First-principles data

formula  symmetry  method  result  measured
NbBr4 (niobium tetrabromide)  #12  r²SCAN+D4  ΔHf -1.07 eV/atom  -
CsSb(PO4)2  #148  r²SCAN  net magnetization 0.00 μB per atom  -
Sr2GaSn  #38  isotropic Eliashberg theory in PBEsol  superconducting Tc within the isotropic approximation to Eliashberg theory 0.0 K  -
LiCdSb  F-43m  r²SCAN  rigidity modulus 25.6 GPa; modulus of elasticity in tension 63.3 GPa  -
L21 Mn2CrAl  #225  GGA-PBE  largest site-resolved magnetic moment 0.99 Bohr magnetons; μ0M 0.26 T; abs(P(EF)) 87 %  -
SbF3 (antimony trifluoride)  #40  r²SCAN+D4  density 4.65 g/cm³; E_compound − E_competing phases -80 meV/atom  density 4.379 g/cm³ (orthorhombic, 294 K)
ScO(OH) (scandium oxyhydroxide)  #160  r²SCAN  ΔHf -2.78 eV/atom  ScO(OH) (orthorhombic): formation enthalpy -1093.3 kJ/mol (298 K)
Mn3AuZn  I4mm  r²SCAN  density 9.39 g/cm³; E_compound − E_competing phases 41 meV/atom; cohesive energy 3.13 eV/atom; Fermi-level density of states 0.42 per eV per atom  -
Ta2OTe4Br10  P-1  r²SCAN+D4  mean atomic volume 32.0 Å³/atom  volume 31.20 Å³/atom (diffraction)
Mg2CoH6  #225  GGA-PBEsol  Allen–Dynes logarithmic average frequency 79.0 meV; London magnetic penetration depth of the defect-free crystal 61 nm; clean-limit coherence length 21 nm; superconducting gap variation over the Fermi surface 13 %; product λ⟨ω²⟩ of EPC constant and mean square phonon frequency 8589 meV²  -
Zr3NbC2N2  #166  r²SCAN, for the best-conducting or the mean polarisation  Epl of the lowest plasmon mode (best-conducting or average polarization) 2.35 eV  -
SrMg2Pd2  I4/mmm  r²SCAN  density 5.24 g/cm³; E_compound − E_competing phases 29 meV/atom; cohesive energy 3.26 eV/atom; Fermi-level density of states 0.35 per eV per atom  -
Li2AuBi  #63  r²SCAN with spin-orbit coupling  E_inv (r2SCAN, negative for inverted bands) -0.13 eV  -
NaCu2As2  #139  r²SCAN+rVV10  mean atomic volume 17.0 Å³/atom  -
Cs3H(SH)2  C2/m  evGW0  calculated band-gap energy 5.57 eV  -
MgGa  #63  r²SCAN  mean atomic volume 19.8 Å³/atom  MgGa (I41/a): volume 19.16 Å³/atom (diffraction)